Simulation summary

HSE12 run on KAuC2 (110) (P4/mmm), 6.0 Å thin film finished: VBM depth below vacuum = 5.86 eV
DD-RSH-CAM run on hexagonal LaBr3, O_{Br}, 16.7% O doping (remark: doubtful: a hybrid seldom loses a moment, so this one has probably kept a false state from its start) finished: computed maximum bandgap in the neighbourhood of the Fermi energy = 3.747 eV, computed HOMO-LUMO energy gap ΔEHL = 0.000 eV, net spin magnetisation per cell = 0.000 Bohr magnetons, maximum atom-resolved spin moment = 0.000 Bohr magnetons [measured: undoped LaBr3 (P63/m): optical gap 5.4 eV (10 K, synchrotron luminescence excitation spectra)]
PET-MAD-S 1.6+D3(BJ) (machine-learned potential) run on WMoSSe3 (Pm) finished: Hill shear modulus = 34.51 GPa, Young's modulus (Voigt–Reuss–Hill average) = 83.51 GPa, Hill-averaged Poisson ratio = 0.210
r2SCAN+rVV10 run on As2Se3 (C2/m) finished: cell length a = 13.68 angstrom, unit-cell edge length b = 3.734 angstrom, c lattice constant = 9.487 angstrom [measured: a = 13.37, b = 3.73, c = 9.31 Å (powder, diffraction, on the paper's own axes)]
PET-MAD-S 1.6 (machine-learned potential) run on ZrTi2TaGe2 (P4mm) finished: bulk modulus B0 = 131 GPa
GGA-PBEsol run on BaRhPtIn2 (P4/nmm), neutral Pt vacancy, 30-atom cell finished: D(E) averaged from about 0.4 eV below to about 0.4 eV above EF = 0.509 states/eV per atom
GFN1-xTB (tight binding) run on SnGe7 (C2/m), In substituting for Sn, 1 in 4 finished: D(E) averaged from about 0.4 eV below to about 0.4 eV above EF = 0.146 states/eV per atom
PBEsol+DMFT run on Hf3MnIr2 (P4/mmm) finished: largest local d moment surviving at long times in the paramagnet = 0.066 Bohr magnetons, maximum equal-time d-shell moment = 1.699 Bohr magnetons
PBEsol+SOC run on CoPt3Ni2 (100) (C2/m), 12.9 Å thin film finished: D(E) averaged from about 0.2 eV below to about 0.2 eV above EF = 1.448 states/eV per atom, maximum atom-resolved spin moment = 1.923 Bohr magnetons, maximum absolute m_orb over all atomic sites = 0.122 Bohr magnetons
r²SCAN run on CaYPd6 (P-6m2) finished: D(E) averaged from about 0.4 eV below to about 0.4 eV above EF = 0.668 states/eV per atom
LAK run on La2Rh5B4 (Fmmm) (remark: doubtful: it includes the strain energy of another functional's geometry) finished: ΔEf = -0.70 eV per atom
PET-OMAD-S (machine-learned potential) run on CuBSe2 (C2/m), As_{Se} (4-fold site), 1 out of 16 finished: substitution energy E_sub = 0.90 eV
HSEsol run on Mg3RhAl3Si2 (P31m) finished: D(E) averaged from about 0.4 eV below to about 0.4 eV above EF = 0.292 states/eV per atom
GGA-PBEsol run on Zr3GeO8 (I-42m), Li_{Zr} (8-fold site), 1 out of 6 finished: substitution energy E_sub = 11.52 eV
MS0 run on Y2SnN (P63/mmc) finished: D(E) averaged from about 0.4 eV below to about 0.4 eV above EF = 0.331 states/eV per atom
GGA-PBEsol run on Ni5AgIn9 (P31m), Cd_{In} (next to 1 Ag, 6 In and 4 Ni), 11.1% Cd doping finished: D(E) averaged from about 0.4 eV below to about 0.4 eV above EF = 0.340 states/eV per atom